Computed values

M11 run on CsCrP2S7 in C2, N at the S position (N_S) (site 4 of 4), 1 in 28 finished: calculated widest gap near the Fermi level = 6.557 eV, calculated gap between filled and empty levels = 6.557 eV, net spin moment of the cell = 11 μB, largest spin moment on one atom = 3.124 μB
PBEsol run on VCr2 in Cmcm, (0 1 0) surface, 6.1 Å film finished: calculated band gap = 0.00 eV
PBEsol run on Co3RhAs4S4 in R3 finished: highest zone-centre vibration of the computed cell = 388.5 cm⁻¹, median energy of the optical transitions = 2.737 eV, energy of mixing from RhAsS and CoAsS in the P213 structure = 11.98 meV/atom
r2SCAN run on SnGeSeTe in R3m (remark: doubtful: it includes the strain energy of another functional's geometry) finished: formation energy = -0.20 eV per atom
r2SCAN run on ZrTi4Fe5 in P4/mmm, neutral Zr vacancy, 40-atom cell finished: largest shift of a host atom = 0.140 Å
SevenNet-l3i5 (machine-learned potential) run on CaIn2Ir4Sn4 in I-42m finished: elastic constant C44 = 32.62 GPa, Poisson's ratio (Hill average) = 0.366, longitudinal speed of sound in a polycrystal = 3.710 km/s, transverse speed of sound in a polycrystal = 1.707 km/s, elastic Debye temperature = 203.5 K
PBEsol run on Ta2Nb2MoP5 in P-6m2, Pb substituting for Ta, 1 in 6 finished: substitution energy = 5.45 eV
HSE12s run on Sc3SeS2 in Immm finished: calculated band gap = 0.00 eV
r2SCAN run on WSi4C5 in R3m finished: formation energy = -0.10 eV per atom
HSE06 run on vacancy-ordered double perovskite Cs2ZrCl6, neutral native Zr interstitial (Zr_i), 36-atom cell (remark: doubtful: the k-mesh, or the interpolation on it, may be too coarse) finished: calculated widest gap near the Fermi level = 3.628 eV [measured: Cs2ZrCl6 (Fm-3m): optical gap = 4.77 eV (nanostructure, UV-visible absorption onset)]
r2SCAN run on Sc5CoAg4 in P4/mmm, (1 1 0) surface, 6.9 Å film finished: mean distance to the nearest neighbour = 2.797 Å, distance between the film's outermost nuclei = 4.937 Å, shortest distance between two atoms = 2.547 Å
PBEsol run on ordered Hf0.5Ti1.5CN in P4/mmm, neutral N monovacancy (V_N) (next to 2 Hf and 4 Ti), 32-atom cell finished: density of states within about 0.4 eV of the Fermi level = 0.299 states/eV per atom